Simulation summary

Within PBE, Mg3AsBi (Pmm2, #25) is found to have a unit-cell parameter a of 4.430 Å, a length of lattice vector b of 4.721 Å, a unit cell dimension c of 6.673 Å, a density ρ of 4.246 g/cc, an average distance from each atom to its closest neighbor of 2.770 Å and an avg. distance from Bi to its 6 NNs of 2.931 Å. Within PBEsol, iron molybdenum silicide (FeMoSi2) (P2_1, #4) is found to have a unit-cell parameter a of 4.650 Å, a length of lattice vector b of 4.621 Å, a unit cell dimension c of 4.680 Å, a density ρ of 6.870 g/cc, an average distance from each atom to its closest neighbor of 2.327 Å and a conventional-cell β of 91.14 deg. Au substituting for Zn in C15 HfZn2 (Fd-3m) (1 in 16) was studied in r2SCAN, where its unit-cell parameter a equals 7.299 Å, its average distance from the impurity site to the 6 nearest atoms equals 2.626 Å and its ΔV_atom/V_atom equals 0.992 %. Within PBEsol, B incorporated on the C sublattice in lithium carbide (LiC) (Immm, #71) (1 in 16) is found to have a unit-cell parameter a of 3.584 Å, a length of lattice vector b of 4.826 Å, a unit cell dimension c of 5.334 Å, an average nearest-neighbor distance at the doped site of 1.373 Å and a ΔV_atom/V_atom of 1.189 %. Ag2ClBr (Imma, #74) was studied in PBE, where its unit-cell parameter a equals 8.102 Å, its length of lattice vector b equals 11.46 Å and its unit cell dimension c equals 8.087 Å. Within PBE, anosovite-type Ta3N5 is found to have a unit-cell parameter a of 3.906 Å, a length of lattice vector b of 10.31 Å, a unit cell dimension c of 10.35 Å, a density ρ of 9.769 g/cc, an average distance from each atom to its closest neighbor of 2.008 Å and a closest atom–atom distance of 1.961 Å. In the lab, it shows a = 3.893, b = 10.264, c = 10.264 Å (diffraction, on the paper's own axes) and a density of 9.85 g/cm³. Within rev-vdW-DF2, P substituting for Se in TiMoSeTe3 (P3m1) (1 in 4) is found to have a unit-cell parameter a of 3.557 Å, a unit cell dimension c of 13.57 Å, an average distance from the impurity site to the 3 nearest atoms of 2.431 Å and a ΔV_atom/V_atom of -0.721 %. Within PBEsol, O incorporated on the N sublattice in Ca2NCl (R-3m, #166) (1 in 7) is found to have a unit-cell parameter a of 3.603 Å, a unit cell dimension c of 19.41 Å, an average distance from the impurity site to the 6 nearest atoms of 2.445 Å and a ΔV_atom/V_atom of -1.462 %. Ga incorporated on the Al sublattice in tungsten aluminum carbide (W3AlC2) (P6_3/mmc, #194) (25% Ga) was studied in LDA, where its unit-cell parameter a equals 3.035 Å, its unit cell dimension c equals 18.29 Å, its average distance from the impurity site to the 12 nearest atoms equals 2.892 Å and its ΔV_atom/V_atom equals -0.233 %. Cu substituting for Hg in HgCr2S4 (I41/amd) (1 in 4) was studied in PBEsol, where its unit-cell parameter a equals 7.095 Å, its unit cell dimension c equals 10.07 Å, its average distance from the impurity site to the 4 nearest atoms equals 2.293 Å and its ΔV_atom/V_atom equals -3.452 %. Sb incorporated on the Bi sublattice in Au4PbBi intermetallic (I-4m2, #119) (under -0.8% of biaxial strain in the (001) plane, 1 in 4) was studied in PBE, where its unit-cell parameter a equals 5.697 Å, its unit cell dimension c equals 8.120 Å, its average distance from the impurity site to the 16 nearest atoms equals 3.374 Å and its ΔV_atom/V_atom equals -0.331 %. Within PBE, gallium aluminum nitride (GaAlN2) (P3m1, #156) is found to have a unit-cell parameter a of 3.171 Å and a unit cell dimension c of 5.142 Å. Within PBE, Ge substituting for B (site 1 of 2) in AlB2P3 (P3m1) (1 in 8) is found to have a unit-cell parameter a of 3.479 Å, a unit cell dimension c of 8.720 Å, an average distance from the impurity site to the 4 nearest atoms of 2.334 Å and a ΔV_atom/V_atom of 4.749 %. HfSnS2Se2 (Pm) was studied in PBE+D3(BJ), where its unit-cell parameter a equals 5.933 Å, its length of lattice vector b equals 3.698 Å, its unit cell dimension c equals 6.507 Å, its density ρ equals 6.042 g/cc, its average distance from each atom to its closest neighbor equals 2.592 Å and its conventional-cell β equals 91.39 deg. B2 AlRu (Pm-3m, #221) was studied in PBEsol, where its unit-cell parameter a equals 2.980 Å. Experimentally, AlRu (Pm-3m) has a = 2.992 Å (quoted from Fleischer et al.). O substituting for N (next to 4 Ga) in Ga2AlN3 (P3m1) (8.33% O) was studied in PBEsol, where its unit-cell parameter a equals 3.167 Å, its unit cell dimension c equals 7.760 Å, its average distance from the impurity site to the 4 nearest atoms equals 2.003 Å and its ΔV_atom/V_atom equals 1.241 %. Within r2SCAN, Al incorporated on the Si sublattice in rock-salt SiC (Fm-3m, #225) (12.5% Al) is found to have a unit-cell parameter a of 4.045 Å, an average distance from the impurity site to the 6 nearest atoms of 2.067 Å and a ΔV_atom/V_atom of 1.208 %. Within PBE, wurtzite ZnSe (P6_3mc, #186) is found to have a unit-cell parameter a of 4.044 Å and a unit cell dimension c of 6.641 Å. Experiment gives ZnSe (P63mc) a = 4 Å (wurtzite, metastable phase). hafnium niobium sulfide (HfNbS4) (P2/m, #10) was studied in PBE+D3(BJ), where its unit-cell parameter a equals 5.725 Å, its length of lattice vector b equals 3.444 Å, its unit cell dimension c equals 6.001 Å, its density ρ equals 5.609 g/cc, its average distance from each atom to its closest neighbor equals 2.486 Å and its conventional-cell β equals 90.25 deg. In incorporated on the Ge sublattice in TiGeO4 (Cmmm, #65) (25% In) was studied in PBEsol, where its unit-cell parameter a equals 6.512 Å, its length of lattice vector b equals 6.461 Å, its unit cell dimension c equals 2.957 Å, its average distance from the impurity site to the 6 nearest atoms equals 2.113 Å and its ΔV_atom/V_atom equals 4.459 %. Within PBE, C incorporated on the N sublattice in Cu2NF (P-4m2, #115) (25% C) is found to have a unit-cell parameter a of 2.902 Å, a unit cell dimension c of 5.681 Å, an average distance from the impurity site to the 4 nearest atoms of 1.889 Å and a ΔV_atom/V_atom of -0.986 %. ZnSnBi2 intermetallic (R3m, #160) was studied in PBEsol, where its unit-cell parameter a equals 4.599 Å, its unit cell dimension c equals 22.13 Å, its density ρ equals 7.402 g/cc, its average distance from each atom to its closest neighbor equals 2.772 Å and its closest atom–atom distance equals 2.676 Å. Within PBEsol, AlBP2 (P-4m2, #115) is found to have a unit-cell parameter a of 3.470 Å and a unit cell dimension c of 5.218 Å. Within PBE+D3(BJ), WSTe (R3m, #160) is found to have a unit-cell parameter a of 3.325 Å, a unit cell dimension c of 19.13 Å, a density ρ of 9.344 g/cc, an average distance from each atom to its closest neighbor of 2.523 Å and a mean interlayer distance of 6.377 Å.